Simulation summary

[DFT-r2SCAN] InSc₂BN₄ (Cm): calculated smallest direct gap = 1.269 eV
[HSE06@PBE] famatinite Ga₀.₇₅Al₀.₂₅As, biaxially strained by +1.5% in the (100) plane: calculated smallest direct gap = 1.344 eV [experiment: Ga0.75Al0.25As (alloy, F-43m): band gap 1.81 eV (film, 300 K, direct, reflectivity)]
[HSE06@PBE] MgSeO (R3): calculated smallest direct gap = 2.483 eV
[DFT (LDA)] PbS (Cmcm): calculated smallest direct gap = 0.947 eV [experiment: PbS (rocksalt, Fm-3m): smallest direct gap 0.41 eV (300 K)]
[GLLB-SC] wurtzite GaN (P6₃mc): calculated smallest direct gap = 3.226 eV [experiment: band gap 3.36 eV (hexagonal, 300 K)]
[DFT-r2SCAN] K₂PdC₂ (P3̄m1): calculated smallest direct gap = 1.577 eV [experiment: smallest direct gap 2.55 eV (powder, diffuse reflectance)]
[PBE+D3(BJ)] WS2 (P63/mmc), -2.4% uniaxial strain along [11-20]: calculated smallest direct gap = 1.968 eV [experiment: unstrained WS2 (P63/mmc): smallest direct gap 1.97 eV (spectroscopic ellipsometry)]
[GLLB-SC] ordered Mg₀.₅Cd₀.₅S (R3̄m): calculated smallest direct gap = 3.010 eV
[DFT-PBE] GeSSe (P3m1) (remark: doubtful: the gap is so narrow that the bands may be crossed or inverted): calculated smallest direct gap = 0.752 eV
[B3LYP] ordered In₀.₅Al₀.₅N (P3m1): calculated smallest direct gap = 2.416 eV [experiment: In0.5Al0.5N (alloy, wurtzite, P63mc): optical gap 2.56 eV (film, sputtered on sapphire, degenerate n-type 10^20-10^21 cm-3, Burstein-Moss shifted)]
[DFT-HSE06] rock-salt ScN (Fm3̄m), biaxially strained by +1% in the (001) plane: calculated smallest direct gap = 2.008 eV [experiment: unstrained ScN (rock-salt, Fm-3m): smallest direct gap 2.1 eV]
[DFT (LDA)] GaAl2B3N6 (Cm), +1.5% uniaxial strain along [010]: calculated smallest direct gap = 2.100 eV
[MS2] ordered CdS₀.₅Se₀.₅ (P3m1): calculated smallest direct gap = 0.981 eV
[revPBE] YNbO₄ (P4̄m2), at p = 3 GPa: calculated smallest direct gap = 1.952 eV [experiment: YNbO4 (monoclinic fergusonite, C2/c) at ambient pressure: band gap 4.55 eV (powder, UV-vis diffuse reflectance)]
[DFT-PBE] geikielite (MgTiO₃) (R3̄): calculated smallest direct gap = 3.566 eV [experiment: band gap 3.7 eV (geikielite)]
[DFT (LDA)] Ge₂Bi₂Te₅ (Cm), +0.75% [100] uniaxial strain: calculated smallest direct gap = 0.394 eV
[SCAN] Y4As2Te3 (P-43m): calculated smallest direct gap = 0.261 eV
[r²SCAN+rVV10] ordered MoSe₁.₅Te₀.₅ (P3m1), biaxially strained by +0.8% in the (0001) plane: calculated smallest direct gap = 1.010 eV [experiment: MoSe1.5Te0.5 (alloy, P63/mmc): optical gap 1.42 eV (1 layer, photoluminescence peak)]
[HSE06@PBE] BaPbHf₂O₆ (P4/mmm), at p = 10 GPa: calculated smallest direct gap = 5.043 eV
[DFT (LDA)] Ga4Al3N7 (R3m): calculated smallest direct gap = 2.605 eV
[HSE06@PBE] ZnAl₂O₄ spinel (Fd3̄m), biaxially strained by +1.2% in the (001) plane: calculated smallest direct gap = 5.894 eV
[mBJ] SnGeSi2O8 (Immm): calculated smallest direct gap = 4.159 eV
[PBE+D3(BJ)] Si₂N₂O (Cmc2₁), ε_biax = +2% in the (100) plane, all other strains zero: calculated smallest direct gap = 4.859 eV
[GW (G₀W₀@PBEsol)] Cu2O (Pn-3m), at 6 GPa: calculated smallest direct gap = 1.127 eV [experiment: Cu2O (cuprite, Pn-3m) at ambient pressure: band gap 2.17 eV]
[HSE06@PBE] pyrite-type MgTe₂, biaxially strained by +3% in the (111) plane: calculated smallest direct gap = 1.812 eV
[GW (G₀W₀@LDA)] CuAu-ordered Ga2AsP (P-4m2), -1.5% biaxial strain in the (001) plane: calculated smallest direct gap = 1.696 eV [experiment: GaP0.5As0.5 (alloy, F-43m): smallest direct gap 2.04 eV (polycrystal, 1e+17 carriers per cm³, 300 K, electroreflectance)]
[DFT-PBEsol] Zr₂PdPtGeSi (Pmm2): calculated smallest direct gap = 1.018 eV
[DFT-PBEsol] MgScGaO₄ (R3m), biaxially strained by -1.6% in the (0001) plane: calculated smallest direct gap = 3.334 eV
[PBE+D3(BJ)] MgZnO2 (Pmma), +2% biaxial strain in the (100) plane: calculated smallest direct gap = 2.322 eV [experiment: MgZnO2 (alloy, P63mc): band gap 4.5 eV (film)]
[DFT (LDA)] Mg₃CdZn₂O₆ (P3m1), biaxially strained by +1% in the (0001) plane: calculated smallest direct gap = 0.714 eV
[DFT-PBE] ordered W₀.₇₅Mo₀.₂₅Te₂ (P6̄m2), +1.2% [112̄0] uniaxial strain: calculated smallest direct gap = 0.883 eV
[TPSS] In₈HfSiO₁₆ (P1̄), at p = 6 GPa: calculated smallest direct gap = 1.749 eV